| formula | space group | case | functional | remark | result | experiment |
|---|---|---|---|---|---|---|
| ilmenite-type ZnSnO3 | R-3 | +0.5% uniaxial strain along [0001] | DFT-r2SCAN | - | mean electron effective mass 0.22 m_e | - |
| C8H7BrO2Ru | P-1, #2 | at 4 GPa | r2SCAN+D3(BJ) | - | longest distance from H to its first shell of neighbours 1.089 Å; change in volume -18.00 % | - |
| CoPt6In | P4/mmm | - | DFT-PBEsol | not the ground state | lattice constant a 3.908 Å; lattice constant c 7.869 Å; density 18.58 g/cm³; mean distance to the nearest neighbour 2.715 Å | - |
| AuZn5 | F-43m | - | OFR2 | - | density of states within about 0.2 eV of the Fermi level 0.333 states/eV per atom; energy relative to the Cmmm structure 68.69 meV/atom | - |
| epsilon-triiron nitride | - | spins up-down-up-down | AM05 | - | net magnetic moment 0.00 μB/atom | Fe3N (ε, P6322): saturation moment per atom = 1.49 μB (298 K) |
| WO3 (tungsten trioxide) | P-42_1m, #113 | +1.5% shear strain between [110] and [001] | DFT-PBEsol | - | theoretical smallest direct gap 1.086 eV | unstrained WO3 (P21/c): smallest direct gap = 3.5 eV (direct optical gap, photoelectrochemical) |
| NbTe6Ti2 | C2/m, #12 | - | rev-vdW-DF2 | - | density of states within about 0.2 eV of the Fermi level 0.659 states/eV per atom | - |
| AsRbS3 | Immm, #71 | on the lattice of CsAsS3 | DFT-r2SCAN | - | mean electron effective mass 1.38 m_e | - |
| Cu4In4SSe7 | Imm2, #44 | -1.2% uniaxial strain along [010] | DFT-r2SCAN | - | volume 24.0 Å³/atom | - |
| Al2CoSn | P6_3/mmc, #194 | - | DFT-PBEsol | - | density 6.088 g/cm³; mean distance to the nearest neighbour 2.427 Å; lattice constant a 4.422 Å; lattice constant c 7.462 Å; mean distance from the Al site to its 11 nearest neighbours 2.787 Å | - |
| GeRuSi | Pnma, #62 | - | PET-OMat-S (machine-learned potential) | - | volume 15.0 Å³/atom | - |
| ZnTe (zinc telluride) | P6_3mc, #186 | +1% biaxial strain in the (0001) plane | AM05 | - | volume 28.6 Å³/atom | unstrained ZnTe (F-43m): volume = 28.22 Å³/atom (diffraction) |
| Bi2ClO4Sm | P4/mmm, #123 | - | DFT-PBEsol | - | lattice constant a 3.872 Å; lattice constant c 8.910 Å; density 8.301 g/cm³; mean distance to the nearest neighbour 2.391 Å | a = 3.887, c = 8.95 Å |
| GaMo4Se4Te4 | F-43m, #216 | -0.75% biaxial strain in the (001) plane | DFT-r2SCAN | - | density of states within about 0.4 eV of the Fermi level 0.486 states/eV per atom; spin polarisation near the Fermi level -25.23 %; largest spin moment on one atom 0.225 μB | - |
| Cd2S4Se3Zn5 | R3m, #160 | - | DFT (LDA) | doubtful: it includes the strain energy of another functional's geometry | formation energy -0.68 eV/atom | - |
| CoFe2MnNi2 | P2/m, #10 | - | BLYP | - | net magnetic moment 1.17 μB/atom | - |
| CrPt3 | P6_3/mmc, #194 | on the lattice of CrCo3 | DFT-PBEsol | - | mean distance to the nearest neighbour 2.386 Å; mean distance from the Pt site to its 12 nearest neighbours 2.426 Å | - |
| Au3Bi2KRb2 | R-3m, #166 | +1.5% shear strain between [0001] and [11-20] | DFT-HSE06 | doubtful | hole mass (harmonic mean over directions) 0.405 m_e | - |
| In2OSr6 | Fm-3m, #225 | - | DFT-HSE06 | - | formation energy -0.79 eV/atom | - |
| BiO3Sr | P2_1/c, #14 | - | M06-HF | - | theoretical band gap 6.51 eV | - |
| C2H8ClNOGe | P-1 | at 4.5 GPa | HSE06+D3 | - | lattice constant a 5.312 Å; lattice constant b 5.929 Å; lattice constant c 8.268 Å; density 2.312 g/cm³; mean distance to the nearest neighbour 1.307 Å; shortest distance from H to its first shell of neighbours 1.084 Å | - |
| Br4C4S3 | P-1, #2 | - | r2SCAN+D3(BJ) | - | formation energy 0.06 eV/atom | - |
| F6In2Ti | C2/m, #12 | - | DFT-r2SCAN | - | formation energy -2.90 eV/atom | - |
| MoS2Te2Zr | P3m1, #156 | - | HSE06+D3(BJ) | doubtful: it includes the strain energy of another functional's geometry | formation energy -0.86 eV/atom | - |
| high quartz (silica) | - | +2.4% uniaxial strain along [0001] | MACE-MPA-0 (machine-learned potential) | - | energy relative to the unstrained cell 2.723 meV/atom; uniaxial stress, positive in tension 2.677 GPa | - |
| TiMo2Se2Te4 | P3m1 | - | PET-OMAD-S (machine-learned potential) | doubtful: it includes the strain energy of another functional's geometry | formation energy -0.51 eV/atom | - |
| La4Se3Sn | I4/mmm, #139 | - | rSCAN | doubtful: it includes the strain energy of another functional's geometry | formation energy -1.94 eV/atom | - |
| V2Zr | P6/mmm, #191 | - | DFT-PBEsol | doubtful | mean Fermi velocity 2.505 10⁵ m/s | - |
| Pd8Sn3 | C2/m, #12 | - | DFT-HSE06 | - | theoretical band gap 0.00 eV | - |
| Ag3F7Ti | R3m, #160 | - | DFT-HSE06 | - | onset of strong absorption (10 per μm) 4.111 eV; reflectance at 589 nm 8.216 %; refractive index at 589 nm 1.804; extinction coefficient at 589 nm 0.000; refractive index at 193 nm 1.720; extinction coefficient at 193 nm 0.475 | - |
| O5PRu2 | I4_1/amd, #141 | on the lattice of Fe2PO5 | SCAN+rVV10 | - | theoretical band gap 0.00 eV | - |
| MgRu4Ti3 | R-3m, #166 | - | SevenNet-0 (machine-learned potential) | - | elastic constant C44 49.64 GPa; Poisson's ratio (Hill average) 0.378; longitudinal speed of sound in a polycrystal 5.401 km/s; transverse speed of sound in a polycrystal 2.393 km/s; elastic Debye temperature 326.8 K | - |